Calculated properties

We ran HSEsol on orthorhombic bismuth tantalate in Cmmm, #65 and found that its theoretical E_gap is 2.80 eV. Experimentally, BiTaO4 (P-1) has a band gap of 2.77 eV (powder, UV-visible diffuse reflectance).

We ran r2SCAN on Na2TiWO6 in P4/mmm and found that its length of lattice vector a is 3.856 Å, its lattice parameter c is 7.786 Å, its crystal density is 5.359 g/cm3 and its mean nearest-neighbour distance is 2.027 Å.

We ran r2SCAN+D3(BJ) on tetragonal lanthanum copper oxyselenide in P4/nmm, #129 (-0.8% biaxial strain parallel to (001)) and found that its strain energy is 1.248 meV per atom and its mean in-plane stress (negative in compression) is -1.328 GPa.

We ran r2SCAN on hexagonal SnIn2ZnO6 in P-6m2, #187 (P = 10 GPa) and found that its length of lattice vector a is 3.476 Å, its lattice parameter c is 11.54 Å, its crystal density is 7.009 g/cm3, its mean nearest-neighbour distance is 2.005 Å, its shortest Zn nearest-neighbour distance is 2.007 Å and its maximum first-shell Zn–neighbour separation r_max is 2.008 Å.

When trigonal ordered WS1.5Se0.5 in P3m1, #156 (uniaxially strained by +3% along [11-20]) is calculated with LDA, the strain energy is 10.78 meV per atom and the longitudinal stress in uniaxial tension (+) or compression (−) is 6.269 GPa.

We ran RPBE on tetragonal NiPtMn2 in P4/mmm, #123 (remark: not the ground state; doubtful: it relaxed to a cell whose proportions differ from the given one's by over 8%) and found that its formation energy from the elements is -0.31 eV atom⁻¹.

When trigonal TaTiHfN3 in P-3m1, #164 (P-3m1 ordering, 0% unlike pairs) is calculated with optB88-vdW, the average DOS within approximately ±0.4 eV of the Fermi level is 0.381 states/eV per atom.

We ran PBE on hexagonal CoLa5Ge3 in P63/mcm, #193 and found that its formation energy from the elements is -0.58 eV atom⁻¹.